Simulation summary

When GdRh2Si2 (gadolinium rhodium silicide) (I4/mmm) is calculated with r2SCAN0 (remark: in its own antiferromagnetic order), the total magnetic moment per atom is 0.00 μB per atom.
In experiments on CuAs2O4 (P42/mbc), the net moment is 0.15 μB/atom (at 1.85 K, by SQUID magnetometry, on randomly oriented crystals). When CuAs2O4 (P42/mbc) is calculated with RPBE (remark: it relaxed far from the starting structure; in its own antiferromagnetic order), the total magnetic moment per atom is 0.00 μB per atom.
We ran rVV10 on L21 Ni2ZrAl and found that its total magnetic moment per atom is 0.00 μB per atom.
When orthorhombic Cr7C3 is calculated with PBE+D3, the total magnetic moment per atom is 0.00 μB per atom.